First-principles data

Calculations on monoclinic Ni9MnO10 [C2/m] with r2SCAN+U yield a K0 of 206 GPa.
With DFT-r2SCAN, we obtain for monoclinic La2Hf3Nb2N7 [Pm] a K0 of 222 GPa.
Calculations on trigonal PbTiI6 [P-31c] with r2SCAN+rVV10 yield a K0 of 13 GPa.
Calculations on triclinic Ba12Al14O33 [P1] with DFT-r2SCAN yield a K0 of 87 GPa.
With DFT-r2SCAN, we obtain for KNa11Rh6F36 [R3] a K0 of 34 GPa.
Calculations on NiNb4Se8 [P63/mmc] with DFT-r2SCAN yield a K0 of 68 GPa.
With DFT-PBEsol, we obtain for rhombohedral zirconium(IV) nitride [R-3m] a K0 of 216 GPa. In experiments on Zr3N4 (I-43d), the bulk modulus is 217 GPa (give or take 20, corrected for porosity, by picosecond laser ultrasonics, on a porous, oxygen-bearing polycrystal).
Calculations on tetragonal Lu2WO6 [P4_2/mnm] with DFT-r2SCAN yield a K0 of 188 GPa.